Simulation summary

formula, space group, case, method, remark, result, experiment
In4AlGaAs6, Cm, "(010) slab, d_slab = 12.6 Å", DFT (PBE), doubtful: it includes the strain energy of another functional's geometry, surface energy σ 0.50 J m⁻², -
ZnO, F-43m, "(110) surface, 8.2 Å film", HSE06@PBE, -, calculated minimum direct energy gap 2.813 eV, "bulk ZnO (zinc blende, F-43m): band gap 3.27 eV"
ordered Mg0.5Zn0.5O, Pmc21, "(010) slab, d_slab = 5.6 Å", optB88-vdW, -, CBM depth below vacuum 3.08 eV, -
NbSiC2, P63mc, "(10-10) slab, d_slab = 8.2 Å", DFT-LDA, -, work function Φ 4.09 eV, -
SrTaNO2, Pmc21, -, MACE-MPA-0 (machine-learned potential), -, average volume per atom 13.6 Å³/atom, -
CaPd2As2, I4/mmm, "(100) slab, d_slab = 8.6 Å", DFT (PBEsol), -, surface energy σ 0.92 J m⁻², -
ordered In0.5Al0.5N, I-42d, "(110) slab, d_slab = 9.9 Å", r2SCAN meta-GGA, -, calculated band-gap energy 1.47 eV, "In0.5Al0.5N (alloy, wurtzite, P63mc): optical gap 2.56 eV (film, sputtered on sapphire, degenerate n-type 10^20-10^21 cm-3, Burstein-Moss shifted)"
Pb2FeTaO6, P4/mmm, -, BLYP, not the ground state, DOS within ~0.4 eV of EF 0.259 states/eV per atom; spin polarization P close to the Fermi level -42.85 %; largest local spin magnetic moment μ_spin 3.298 μ_B, "Pb2FeTaO6 (alloy, R3m): ordered moment 3.08 μB (for Fe, 10 K, neutron powder diffraction)"
CuPt-ordered InGaSb2, R3m, "(11-20) surface, 4.5 Å film", DFT (PBEsol), -, calculated band-gap energy 1.00 eV, "bulk Ga0.5In0.5Sb (alloy, F-43m): band gap 0.34 eV"
HfSnO4, Cmmm, "(100) surface, 13.7 Å film", DFT (PBE), -, surface energy σ 0.87 J m⁻², -
MnCoAl2, P4/mmm, "(110) slab, d_slab = 5.9 Å", DFT (PBE), -, DOS within ~0.2 eV of EF 0.834 states/eV per atom; spin polarization P close to the Fermi level -21.11 %; largest local spin magnetic moment μ_spin 3.253 μ_B, -
Na6SbBi, P-6m2, "(11-20) slab, d_slab = 13.4 Å", DFT (PBEsol), -, CBM depth below vacuum 3.50 eV, -